{"formula": "AlAgTe2", "sg": "#115", "case": "cell parameters taken from AgGaTe2", "xc": "HSE", "computed smallest valence-to-conduction band gap at the same k-point [eV]": 1.419, "experiment": "unstrained AlAgTe2 (I-42d): band gap 2.27 eV (300 K, room-temperature measurement quoted from Tell et al.)"}
{"formula": "TiZr2HfO8", "sg": "#121", "case": "(001)-plane biaxial strain: +1%", "xc": "HSEsol", "computed smallest valence-to-conduction band gap at the same k-point [eV]": 5.248}